Computed values

| Compound | Method | Calculated band gap [eV] | expt. |
|---|---|---|---|
| B3 aluminum arsenide | DFT (PBEsol) | 1.34 | band gap = 2.1 eV (zinc blende, photoresponse of surface barrier contact) |